{"formula": "rhombohedral Li8IrO6", "sg": "R-3, No. 148", "xc": "DFT (r2SCAN)", "net magnetization [μB/atom]": 0.00}
{"formula": "hexagonal CsRb2P", "sg": "P63mc, No. 186", "xc": "r2SCAN+rVV10", "computed VBM–CBM gap [eV]": 0.21}
{"formula": "rhombohedral Ba5Sb2O9Cl2", "sg": "R-3m, No. 166", "xc": "hybrid DFT (HSE06)", "computed VBM–CBM gap [eV]": 2.99}
{"formula": "rhombohedral Zr2Fe3Ni", "sg": "R-3m, No. 166", "xc": "DFT (r2SCAN)", "net magnetization [μB/atom]": 0.00}
{"formula": "orthorhombic YPd2(110)", "sg": "Imma, No. 74", "xc": "DFT (r2SCAN)", "WF [eV]": 3.58}
{"formula": "skippenite (Bi2TeSe2)", "xc": "HSE06+D3", "V/N [Å^3/atom]": 28.9, "experimental value": "volume = 29.43 Å³/atom (diffraction)"}
{"formula": "orthorhombic KAuTe", "sg": "Ibam, No. 72", "xc": "DFT (r2SCAN)", "ΔEf [eV atom⁻¹]": -0.73}
{"formula": "tetragonal CsUOCl4", "sg": "P4/mcc, No. 124", "xc": "DFT (r2SCAN)", "ΔEf [eV atom⁻¹]": -2.46}
{"formula": "orthorhombic AuV2S4", "sg": "Imm2, No. 44", "xc": "DFT (r2SCAN)", "computed minimum vertical gap between the valence and conduction bands [eV]": 0.47}
{"formula": "tetragonal BaCrS2", "sg": "P4/nmm, No. 129", "xc": "DFT (r2SCAN)", "ΔEf [eV atom⁻¹]": -1.66}
{"formula": "trigonal Mn3Fe2Se6", "sg": "P-3m1, No. 164", "xc": "hybrid DFT (HSE06)", "computed minimum vertical gap between the valence and conduction bands [eV]": 0.77}
{"formula": "monoclinic LiPO3", "sg": "C2/c, No. 15", "xc": "DFT (r2SCAN)", "V/N [Å^3/atom]": 10.4, "experimental value": "LiPO3 (P21/c): volume = 11.91 Å³/atom (diffraction)"}
{"formula": "tetragonal CrO", "sg": "P4/mbm, No. 127", "xc": "r2SCAN+U", "ΔEf [eV atom⁻¹]": -1.82}
{"formula": "orthorhombic Rb2MgVF6", "sg": "Pmma, No. 51", "xc": "DFT (r2SCAN)", "net magnetization [μB/atom]": 0.00}
{"formula": "triclinic (N4H4)(Cl2)2", "sg": "P-1, No. 2", "xc": "r2SCAN+rVV10", "net magnetization [μB/atom]": 0.00}
{"formula": "trigonal Mn2O3", "sg": "P-31c, No. 163", "xc": "r2SCAN+U", "net magnetization [μB/atom]": 1.00}
{"formula": "monoclinic InHfTaO6", "sg": "P21, No. 4", "xc": "DFT (PBE)", "net magnetization [μB/atom]": 0.00}
{"formula": "tetragonal CoSe", "sg": "P4/nmm, No. 129", "xc": "DFT (r2SCAN)", "crystal density [g/cc]": 5.74, "decomposition energy ΔEd (compound minus competing phases) [meV per atom]": 86, "cohesion energy [eV atom⁻¹]": 3.84, "N(EF) [per eV per atom]": 0.46, "experimental value": "CoSe (P63/mmc): density = 7.65 g/cm³ (288 to 298 K), cohesive energy = 721 kJ/mol (heats of formation)"}
{"formula": "VMo2B6", "sg": "R-3m", "xc": "DFT (r2SCAN)", "net magnetization [μB/atom]": 0.00}
{"formula": "monoclinic Nd4O5(O2)2", "sg": "C2/m, No. 12", "xc": "r2SCAN+rVV10", "remark": "4f moments left out", "largest site-resolved magnetic moment [μB]": 0.39, "magnetisation μ0M [T]": 0.00, "energy gain of the FM state over the most stable alternative spin configuration [meV per magnetic atom]": -2}
{"formula": "trigonal SrCoGe2O6", "sg": "P-31m, No. 162", "xc": "r2SCAN+U", "crystal density [g/cc]": 5.06, "decomposition energy ΔEd (compound minus competing phases) [meV per atom]": 64}
{"formula": "orthorhombic BaCaTc2O6", "sg": "Pmc21, No. 26", "xc": "DFT (r2SCAN)", "computed minimum vertical gap between the valence and conduction bands [eV]": 1.44}
{"formula": "cubic LiCoGa2", "sg": "Fm-3m, No. 225", "xc": "DFT (r2SCAN)", "ΔEf [eV atom⁻¹]": -0.22}
{"formula": "monoclinic TiV2Cl6", "sg": "C2/c, No. 15", "xc": "r2SCAN+rVV10", "crystal density [g/cc]": 3.16, "decomposition energy ΔEd (compound minus competing phases) [meV per atom]": 48, "cohesion energy [eV atom⁻¹]": 4.27}
{"formula": "tetragonal YPt2Al2", "sg": "P4/nmm, No. 129", "xc": "DFT (PBE)", "V/N [Å^3/atom]": 18.5}
{"formula": "trigonal Ba3Rh5In", "sg": "P-3m1, No. 164", "xc": "DFT (r2SCAN)", "ΔEf [eV atom⁻¹]": -0.28}
{"formula": "rhombohedral Cs4SnTe3", "sg": "R3m, No. 160", "xc": "r2SCAN+rVV10", "crystal density [g/cc]": 3.77, "cohesion energy [eV atom⁻¹]": 2.74}
{"formula": "Rb2LiVO4", "sg": "Cmc21", "xc": "an optimally tuned hybrid with spin-orbit coupling", "computed VBM–CBM gap [eV]": 6.91, "experimental value": "optical gap = 3.8 eV (at an unstated temperature, by diffuse reflectance, on a polycrystalline sample)"}
{"formula": "defect chalcopyrite CdAl2S4", "sg": "I-4", "xc": "DFT (PBE)", "net magnetization [μB/atom]": 0.00}
{"formula": "B2PN", "sg": "I-42d", "xc": "DFT (r2SCAN)", "V/N [Å^3/atom]": 8.6}
{"formula": "trigonal GdTiTaO6", "sg": "P312, No. 149", "xc": "DFT (r2SCAN)", "net magnetization [μB/atom]": 0.78}
{"formula": "triclinic Zn7Ga11Sn7P25", "sg": "P1, No. 1", "xc": "DFT (r2SCAN)", "net magnetization [μB/atom]": 0.00}